CsH (space group I4/mcm) / r²SCAN / formation enthalpy: -0.21 eV/atom; vs measured: CsH (Fm-3m): formation enthalpy = -54.19 kJ/mol (powder, 298.15 K, National Bureau of Standards evaluation of thermochemical measurements)
CsF5Tl4 (space group I-4, #82) / HSE / formation enthalpy: -1.88 eV/atom
AuRbSSe (space group Pmc21, #26) / r2SCAN+rVV10 / formation enthalpy: -0.69 eV/atom
LiTaO3 (space group Pnna) / r²SCAN / formation enthalpy: -2.91 eV/atom; vs measured: LiTaO3 (rhombohedral, R3c): formation enthalpy = -2.935 eV/atom (powder, 298 K, oxide melt solution calorimetry with thermochemical cycle)
1T-LiSe2Ti / r²SCAN / formation enthalpy: -1.42 eV/atom
GeF4 (space group I-43m) / r2SCAN+D4 / formation enthalpy: -2.54 eV/atom
CrMgO2 (space group C2/m, #12) / r2SCAN+U / formation enthalpy: -2.40 eV/atom
AuC2FeN2 (space group R3m, #160) / r²SCAN / formation enthalpy: 0.45 eV/atom
MgTiO3 (space group R32) / r2SCAN+U / formation enthalpy: -3.20 eV/atom; vs measured: MgTiO3 (geikielite, rhombohedral, R-3): formation enthalpy = -1573 kJ/mol (298 K)
AlCu4GaMn2 (space group P4/mmm, #123) / r²SCAN / formation enthalpy: -0.18 eV/atom
CuGdSi (space group P63/mmc, #194) / GGA-PBE / formation enthalpy: -0.66 eV/atom
MnO4PbSr (space group C2/m, #12) / r2SCAN+rVV10 / formation enthalpy: -2.21 eV/atom